DFT results

With WC, we obtain for chromium nitride (P-6m2, No. 187) (constrained to the WN lattice) a density of states within about 0.2 eV of the Fermi level of 0.950 states/eV per atom, a mean Fermi velocity of 2.274 10⁵ m/s, a spin polarisation near the Fermi level of 50.75 % and a largest spin moment on one atom of 0.875 μB. As measured, unstrained CrN (phase not stated) has an ordered moment of 2.36 μB (for Cr, 4.2 K, low-temperature distorted phase, neutron diffraction). Calculations on CuAu-I ordered InGaAs2 (P-4m2, No. 115) with GGA-PBE yield an energy of formation of -0.27 eV/atom. With r²SCAN, we obtain for NbMo3C2N2 (P3m1, No. 156) (biaxial ε∥ = +1.2%, (0001) plane) a strain normal to the (0001) plane of -0.615 %. Calculations on a sheet of ZnO with rVV10 yield an electron affinity of 3.87 eV. With GGA-PBE, we obtain for BST50 (Pm, No. 6) a lattice constant a of 4.039 Å, a lattice constant b of 3.954 Å, a lattice constant c of 8.063 Å, a density of 5.373 g/cm³, a mean distance to the nearest neighbour of 2.056 Å and a β of the conventional cell of 90.41 °. Calculations on TaSbO5 (Amm2, No. 38) with SevenNet-l3i5 (machine-learned potential) yield a volume of 14.1 Å³/atom. With GGA-PBE, we obtain for WCr3N4 (P-6m2, No. 187) (biaxial ε∥ = -1.6%, (11-20) plane) (remark: doubtful) a lattice constant a of 2.745 Å, a lattice constant c of 10.38 Å, a density of 9.575 g/cm³, a mean distance to the nearest neighbour of 2.034 Å, a shortest distance from W to its first shell of neighbours of 2.097 Å and a longest distance from W to its first shell of neighbours of 2.112 Å. Calculations on WSeTe (P-6m2, No. 187) with r2SCAN+rVV10 yield an energy of formation of -0.30 eV/atom. With GGA-PBEsol, we obtain for fergusonite yttrium niobate (C2/c, No. 15) (under 5 GPa) a volume of 11.7 Å³/atom. In the lab, YNbO4 (C2/c) at ambient pressure shows a volume of 12.22 Å³/atom (diffraction). With PBE+D3(BJ), we obtain for AlGa3P4 (R3m, No. 160) a calculated smallest direct gap of 1.755 eV. Calculations on VMn (Pm-3m, No. 221) (biaxial ε∥ = -1%, (001) plane) with GGA-PBEsol yield a density of 7.815 g/cm³, a mean distance to the nearest neighbour of 2.445 Å, a shortest distance from V to its first shell of neighbours of 2.445 Å, a longest distance from V to its first shell of neighbours of 2.445 Å and a strain normal to the (001) plane of 0.507 %. Calculations on lanthanum lutetium oxide (Pnma, No. 62) (under 4 GPa) with PET-MAD-S 1.6 (machine-learned potential) yield a volume of 14.0 Å³/atom. With SevenNet-l3i5+D3(BJ) (machine-learned potential), we obtain for In2Al3As5 (C2, No. 5) a shear modulus (Hill average) of 26.42 GPa and a Young's modulus (Hill average) of 69.41 GPa. Calculations on YFeNi4C8 (F-43m, No. 216) with GGA-PBE yield a volume of 10.5 Å³/atom. Calculations on ZrSi3O8 (Immm) with MACE-MPA-0 (machine-learned potential) yield an energy of formation of -2.79 eV/atom. Calculations on Cr4CN3 (Cmmm) with LDA yield a density of states within about 0.2 eV of the Fermi level of 0.898 states/eV per atom, a spin polarisation near the Fermi level of 25.65 % and a largest spin moment on one atom of 1.434 μB. With r2SCAN+SOC, we obtain for Pt2GeSi (Pmn2_1, No. 31) ((010)-plane biaxial strain: +2%, cell clamped out of plane) (remark: doubtful: it includes the strain energy of another functional's geometry) an energy relative to the unstrained cell of 7.252 meV/atom. Calculations on InGa2P3 (R3) with GGA-PBEsol yield an energy of formation of -0.31 eV/atom. Calculations on Na3OCl (Pm-3m) with HSE06@PBE yield a calculated band gap of 3.56 eV. Calculations on Ni3Ga2Sb2 (C2/m, No. 12) (under uniaxial strain of +3% in the [100] direction, other dimensions fixed) with PET-OMat-S (machine-learned potential) yield an energy relative to the unstrained cell of 6.865 meV/atom and a uniaxial stress, positive in tension of 4.350 GPa. With r²SCAN, we obtain for In2AlP2As (P3m1, No. 156) (under 3 GPa) a lattice constant a of 4.061 Å, a lattice constant c of 9.994 Å, a density of 4.579 g/cm³, a mean distance to the nearest neighbour of 2.447 Å, a shortest distance from P to its first shell of neighbours of 2.332 Å and a longest distance from P to its first shell of neighbours of 2.531 Å. Calculations on Cu9InSn2 (P2, No. 3) (constrained to the Au9InSn2 lattice) with GGA-PBEsol yield a mean distance to the nearest neighbour of 2.561 Å and a mean distance from the Cu site to its 12 nearest neighbours of 2.917 Å. Calculations on AlBN2 (P3m1) (+1.5% biaxial strain in the (0001) plane) with GGA-PBEsol yield a lattice constant a of 2.894 Å, a lattice constant c of 4.640 Å, a density of 3.247 g/cm³, a mean distance to the nearest neighbour of 1.650 Å, a shortest distance from B to its first shell of neighbours of 1.517 Å and a longest distance from B to its first shell of neighbours of 1.517 Å. With PBE+U, we obtain for Gd2PdGa12 (P4/nbm, No. 125) an energy of formation of -0.38 eV/atom.